Ti-In compound TiIn<sub>2</sub> (No. 123) | r2SCAN | volume dependence of the magnetic moment, ∂ln m/∂ln V 1.08 | bulk modulus 73.3 GPa
Rb4Ag2SbAs (Amm2) | r2SCAN+rVV10 | G 8.5 GPa | Young modulus 22.3 GPa | Poisson coefficient 0.32 | ρ 4.53 g/cm3 | bulk modulus 19.9 GPa | Ranganathan–Ostoja-Starzewski anisotropy index 2.5
Ca2Mg2PuN4 (C2/m) | r2SCAN | electron band mass 0.61 m_e
Rh4Pt3Sn (C2/m) | r2SCAN | ρλ product along the least favorable axis 10.2 ×10⁻¹⁶ Ω m²
ScNi<sub>2</sub>Ge<sub>2</sub>Si (No. 139) | r2SCAN | lightness (L*) 77 | a* value -1 | CIELAB b* 2 | chroma (C*<sub>ab</sub>) 2
C<sub>8</sub>H<sub>22</sub>Al<sub>2</sub>F<sub>2</sub>N<sub>2</sub>O<sub>8</sub>P<sub>2</sub> (No. 2) | r2SCAN+rVV10 | mean atomic volume 9.2 Å^3/atom [measured: volume = 9.65 Å³/atom (293 K, diffraction)]
MnRh<sub>6</sub>SiAs<sub>3</sub> (No. 187) | r2SCAN | average Bader volume of Mn 12.9 Å3 | average Bader volume of Rh 15.6 Å3 | average Bader volume of Si 9.6 Å3 | average Bader volume of As 15.2 Å3
LaInIrO<sub>6</sub> (lanthanum indium iridium oxide) (No. 163) | r2SCAN | stiffness coefficient c<sub>11</sub> 226 GPa | stiffness coefficient c<sub>12</sub> 131 GPa | stiffness coefficient c<sub>13</sub> 98.0 GPa | stiffness coefficient c<sub>33</sub> 137 GPa | stiffness coefficient c<sub>44</sub> 53.3 GPa | stiffness coefficient c<sub>15</sub> 15.7 GPa
C8H6BrCl3O (P-1) | r2SCAN+rVV10 | stiffness coefficient c<sub>44</sub> 5.3 GPa | stiffness coefficient c<sub>55</sub> 5.8 GPa | stiffness coefficient c<sub>66</sub> 2.5 GPa | stiffness coefficient c<sub>14</sub> 0.9 GPa | stiffness coefficient c<sub>15</sub> -0.5 GPa | stiffness coefficient c<sub>16</sub> 0.1 GPa
Ag<sub>3</sub>F<sub>4</sub> (silver fluoride) (No. 122) | r2SCAN shifted to the HSE06 gap | refractive index for 589 nm light polarised normal to the c axis 3.45 | refractive index n in the crystallographic c direction at λ = 589 nm 1.33
IrAsO4 (I41md) | r2SCAN | arsenic electric field gradient (V<sub>zz</sub>) 8.20 ×10²¹ V/m² | η of the EFG at As 0.55 | size of the As NMR quadrupolar coupling C<sub>Q</sub> 61.7 MHz | max. NQR freq. (As) 32.4 MHz
Ba6Mg5In (Immm) | r2SCAN | G 11.7 GPa | Young modulus 28.8 GPa | Poisson coefficient 0.23 | ρ 3.56 g/cm3 | bulk modulus 17.8 GPa | Ranganathan–Ostoja-Starzewski anisotropy index 1.9
CrNi2Rh5 (I4/mmm) | r2SCAN | site-projected magnetic moment of Cr -2.69 μB | site-projected magnetic moment of Ni 0.90 μB
SrBiPuO<sub>6</sub> (strontium bismuth plutonium oxide) (No. 163) | r2SCAN+U | ⟨q<sub>Bader</sub>⟩(Sr) 1.70 e | ⟨q<sub>Bader</sub>⟩(Bi) 2.00 e | ⟨q<sub>Bader</sub>⟩(Pu) 2.72 e | ⟨q<sub>Bader</sub>⟩(O) -1.07 e
Li<sub>4</sub>AgCu<sub>3</sub>F<sub>12</sub> (lithium silver copper fluoride) (No. 204) | HSE06 | largest sphere-integrated Cu moment magnitude 0.67 μB | largest sphere-integrated Ag moment magnitude 0.18 μB
LaMgAu2Al2 (P-3m1) | r2SCAN | D(E<sub>F</sub>) 0.49 per eV per atom